When ScTaOs2 (space group Fm-3m, #225) is calculated with r2SCAN, the formation energy is -0.61 eV/atom.
We ran r2SCAN on ZrWAl6 (space group C2/m, #12) and found that its formation energy is -0.34 eV/atom.
When PtCuSn2 (space group P-3m1) is calculated with r2SCAN+rVV10, the formation energy is -0.34 eV/atom.
We ran rev-vdW-DF2 on 1T-palladium ditelluride and found that its formation energy is -0.34 eV/atom. Experiment gives it a formation enthalpy of -75.75 kJ/mol (298.15 K, solution calorimetry).
We ran B3LYP on Pt2Sc2O7 (space group Fd-3m, #227) and found that its formation energy is -2.15 eV/atom.
When DyHfF7 (space group P21, #4) is calculated with r2SCAN, the formation energy is -4.28 eV/atom.
We ran r2SCAN on SrPd4P3 (space group P4/mmm, #123) and found that its formation energy is -0.71 eV/atom.
When RuGa2 (space group Fm-3m, #225) is calculated with r2SCAN+rVV10, the formation energy is -0.13 eV/atom. When RuGa2 (Fddd) is measured, the formation enthalpy is -123 kJ/mol (powder, high-temperature direct synthesis calorimetry).
When CaCdSeS (space group P3m1, #156) is calculated with r2SCAN+rVV10, the formation energy is -1.44 eV/atom.
When Sr3HgO (space group Pm-3m, #221) is calculated with r2SCAN+rVV10, the formation energy is -1.42 eV/atom.
When CaY2BeO5 (space group Pnma) is calculated with r2SCAN, the formation energy is -3.43 eV/atom.
We ran r2SCAN on PrZnGeO (space group P4/nmm) and found that its formation energy is -1.64 eV/atom.
When MgHgO2 (space group R-3m, #166) is calculated with r2SCAN, the formation energy is -1.69 eV/atom.
When Ag8Cd16Ga7AlS32 (space group Cm) is calculated with r2SCANh, the formation energy is -0.78 eV/atom.
We ran HSE06 on fresnoite (Ba2TiSi2O8) and found that its formation energy is -3.15 eV/atom.
We ran r2SCAN+rVV10 on NdHBr2 (space group P63/mmc, #194) and found that its formation energy is -1.77 eV/atom.